Formula  Space group  System  experimental value  Functional  Remark  Result
monoclinic Co3Sn4  C2/m  no spin  -  r²SCAN  doubtful: it includes the strain energy of another functional's geometry  energy relative to the ferromagnetic start 55.08 meV per Co atom
HfZrTi2Se8  -  two-dimensional crystal  -  HSE  -  lattice constant a 7.333 Å; lattice constant b 12.71 Å; mean distance to the nearest neighbour 2.584 Å; height between the outermost atoms 3.107 Å; shortest distance from Ti to its first shell of neighbours 2.567 Å; longest distance from Ti to its first shell of neighbours 2.573 Å
rhombohedral TiZrCN  R3m  -1.6% uniaxial strain along [1-100]  -  PBEsol+DMFT  -  largest lasting moment of a d shell in the paramagnet 0.064 μB; largest instantaneous moment of a d shell 1.470 μB; mass enhancement of the quasiparticles 1.076
orthorhombic La2NiLiSn4  Amm2  -  -  MVS  -  density of states within about 0.2 eV of the Fermi level 0.324 states/eV per atom
2H-TaS2  -  +1.2% uniaxial strain along [1-100]  -  HSEsol+SOC  -  density of states within about 0.2 eV of the Fermi level 0.517 states/eV per atom
tetragonal ordered Sn0.625Ge0.375O  P4mm  +1.5% biaxial strain in the (001) plane, other dimensions held  -  r²SCAN  -  mean electron effective mass 0.27 electron masses
tetragonal Sr2Ca2Sb2S  I4/mmm  -  -  GGA-PBEsol  -  lowest optical phonon at the zone centre (negative if imaginary) 47.17 cm⁻¹
trigonal ZrSb2O6F2  P-3m1  -  -  rev-vdW-DF2  -  computed band gap 1.97 eV
monoclinic Ga2Te5  C2/c  -  -  rVV10  -  mean distance from the Ga site to its 4 nearest neighbours 2.717 Å
trigonal Zn8S5Se2Te  P3m1  -  -  r²SCAN  -  volume 21.4 Å³ per atom
tetragonal Sc6CuAuAl4  I4/mmm  -  -  HSEsol  -  density of states within about 0.4 eV of the Fermi level 0.418 states/eV per atom
tetragonal U2Cu2In  P4/mbm  -  -  LDA  not the ground state  net magnetic moment 1.03 μB per atom
triclinic BaSrY2O5  P-1  P-1 order with 100% unlike pairs  -  LDA  -  hole mass (harmonic mean over directions) 1.371 m_e
LaCmBr3Cl3  P-6  +1.5% uniaxial strain along [11-20]  -  r²SCAN  -  computed band gap 3.80 eV
tetragonal ZrNi2SiGe  I4mm  -  -  GGA-PBEsol  -  density of states within about 0.4 eV of the Fermi level 0.631 states/eV per atom
C5H4N2Se2  P21/m  at 1 GPa  -  r²SCAN+D3(BJ)  -  lattice constant a 6.611 Å; lattice constant b 5.560 Å; lattice constant c 8.160 Å; density 2.846 g/cm³; mean distance to the nearest neighbour 1.258 Å; shortest distance from Se to its first shell of neighbours 1.845 Å
monoclinic CoNiCu4Al4  Cm  at 1.5 GPa  -  CHGNet 0.3.0 (machine-learned potential)  -  volume 13.1 Å³ per atom
tetragonal TiAg2Al5  I4/mmm  on the lattice of TiCo2Al5  -  MACE-MPA-0 (machine-learned potential)  -  bulk modulus 225 GPa
tetragonal ScPb2TaO6  P4/mbm  -1% uniaxial strain along [100]  -  sX-LDA  -  computed smallest direct gap 2.364 eV
trigonal PbCdS2  P3m1  at 1 GPa  -  HSE06@PBE  -  computed band gap 1.75 eV
tetragonal Ta3V3In2  I4mm  -  -  SOGGA  -  density of states within about 0.2 eV of the Fermi level 0.669 states/eV per atom
trigonal Co2ScO6  P-31m  on the lattice of Co2BiO6  -  r²SCAN  -  mean distance to the nearest neighbour 1.897 Å; mean distance from the Sc site to its 6 nearest neighbours 2.179 Å
monoclinic NiSi  C2/m  -  NiSi (Pnma): volume = 12.10 Å³/atom (diffraction)  BEEF-vdW  -  volume 12.3 Å³ per atom
V2PdAuNi8  P-4m2  -  -  rVV10  doubtful: it includes the strain energy of another functional's geometry  formation energy -0.05 eV per atom